We ran PET-OMAD-S (machine-learned potential) on C1 Si1 (#187) and found that its volume is 9 Å³ per atom. As measured, C1 Si1 (R3m) has a volume of 10.33 Å³/atom (diffraction).
When α-Hf is calculated with PET-OMAD-S (machine-learned potential), the volume is 22 Å³ per atom. As measured, it has a volume of 22.35 Å³/atom (diffraction).
We ran GFN1-xTB (tight binding) on ordered W₀.₅Mo₀.₅S₂ (#160) (remark: doubtful: it relaxed to a cell whose proportions differ from the given one's by over 8%) and found that its volume is 17 Å³ per atom.
We ran PET-MAD-S 1.6 (machine-learned potential) on Ge2 N2 O1 (#44) (+1.5% uniaxial strain along [010]) and found that its volume is 14 Å³ per atom. Experiment gives unstrained Ge2 N2 O1 (Cmc21) a volume of 13.68 Å³/atom (diffraction).
When wurtzite AlN (P63mc) (+2% uniaxial strain along [0001]) is calculated with MEAM (force field), the volume is 11 Å³ per atom. In experiments on unstrained AlN (P63mc), the volume is 10.43 Å³/atom (diffraction).
We ran EAM (force field) on Ta5 W3 (#35) and found that its volume is 17 Å³ per atom.
We ran DFT-LDA on half-Heusler LuNiSb (F-43m) and found that its volume is 19 Å³ per atom. In the lab, it shows a volume of 20.04 Å³/atom (diffraction).
We ran DFT-LDA on Br4 In1 Na1 (#156) and found that its volume is 26 Å³ per atom. In experiments on Br4 In1 Na1 (P212121), the volume is 32.80 Å³/atom (diffraction).